Calculated properties

With r²SCAN, we obtain for Ta3Au2C2 in P-3m1 a V/N of 14.2 Å³/atom.
Calculations on BaZnF4 in Cmc21 with r²SCAN yield a V/N of 14.8 Å³/atom. In the lab, BaZnF4 (Cmc21) shows a volume of 14.72 Å³/atom (113 K, diffraction).
With r²SCAN, we obtain for Rb2SnP2 (rubidium tin phosphide) in Ibam, #72 a V/N of 34.2 Å³/atom.
Calculations on NiCd4 in Im-3m with revTPSS yield a V/N of 21.3 Å³/atom.
Calculations on triclinic copper(II) tungstate with HSE06 yield a V/N of 11.4 Å³/atom. Experiment gives it a volume of 11.02 Å³/atom (diffraction).
Calculations on orthorhombic manganese phosphide in Pnma, #62 with r²SCAN yield a V/N of 12.3 Å³/atom. As measured, it has a volume of 12.34 Å³/atom (diffraction).
Calculations on BaNb2O6 (barium metaniobate) in P-1, #2 with r²SCAN yield a V/N of 15.2 Å³/atom. In the lab, BaNb2O6 (P21/c) shows a volume of 13.86 Å³/atom (diffraction).
Calculations on Ir2PtIn2S2 (iridium platinum indium sulfide) in C2/m, #12 with HSE06 yield a V/N of 18.3 Å³/atom.
With r²SCAN, we obtain for Bi2O2Se (bismuth oxyselenide) in I4/mmm, #139 a V/N of 18.6 Å³/atom. Measurements on it find a volume of 18.49 Å³/atom (diffraction).
Calculations on AlGaGeO5 in P2_1/c, #14 with r²SCAN yield a V/N of 9.1 Å³/atom.
Calculations on AlTeAt in Pnma, #62 with r²SCAN yield a V/N of 38.8 Å³/atom.
Calculations on intermetallic Pd5CuSn2 in Pbam, #55 with PBEsol yield a V/N of 15.4 Å³/atom.
With r²SCAN, we obtain for cubic germanium monotelluride in Fm-3m, #225 a V/N of 26.7 Å³/atom. In experiments on GeTe (Fm-3m), the volume is 26.81 Å³/atom (diffraction).
With r2SCAN+D4, we obtain for Ge29Se27 in Cm, #8 a V/N of 28.1 Å³/atom.
Calculations on CsSn9Se12S6 in P-3m1 with r2SCAN+rVV10 yield a V/N of 35.3 Å³/atom.
Calculations on Li14Ir5B10C10 in R-3m with r2SCAN+D4 yield a V/N of 9.1 Å³/atom.
Calculations on Hf4Pb2C3 (hafnium lead carbide) in P-6m2, #187 with r²SCAN yield a V/N of 17.1 Å³/atom.
Calculations on Al2CuSbTe2 in I-4m2, #119 with r2SCAN+rVV10 yield a V/N of 27.8 Å³/atom.
Calculations on NbPd3Te (niobium palladium telluride) in Pmmn, #59 with r²SCAN yield a V/N of 19.4 Å³/atom.
Calculations on palmierite-type strontium orthovanadate with r²SCAN yield a V/N of 14.1 Å³/atom. Experimentally, it has a volume of 14.10 Å³/atom (diffraction).
With r²SCAN, we obtain for Ba3Ga3Ge2TaO14 in P321, #150 a V/N of 14.7 Å³/atom.
Calculations on La4CuSb4 (lanthanum copper antimonide) in I-42m, #121 with r²SCAN yield a V/N of 31.9 Å³/atom.
Calculations on Na3LiMgS3O12 in Ia-3, #206 with r²SCAN yield a V/N of 10.8 Å³/atom.
Calculations on Ba4Fe3VS8O32 in P-1, #2 with r2SCAN+U yield a V/N of 13.7 Å³/atom.
With r²SCAN, we obtain for MnCu4O2 (manganese copper oxide) in R-3, #148 a V/N of 10.8 Å³/atom.
Calculations on InGaP2O8 in C2/m, #12 with r²SCAN yield a V/N of 11.2 Å³/atom.
Calculations on vysotskite (PdS) in P42/m with r2SCANh yield a V/N of 17.3 Å³/atom. Experimentally, PdS (P42/m) has a volume of 17.07 Å³/atom (diffraction).
Calculations on Os3IrAlSi3 (osmium iridium aluminum silicide) in R-3m, #166 with r²SCAN yield a V/N of 12.8 Å³/atom.
With HSEsol, we obtain for Cs20As4TeS15F8 in Cm, #8 a V/N of 35.7 Å³/atom.
With PBEsol, we obtain for Hf4CdB6Bi in P3m1, #156 a V/N of 13.2 Å³/atom.
Calculations on intermetallic Nb4Fe5Al3 in R-3m, #166 with r²SCAN yield a V/N of 14.3 Å³/atom.
Calculations on Y3Ge4SiBr in Pmmn, #59 with r2SCAN+rVV10 yield a V/N of 21.7 Å³/atom.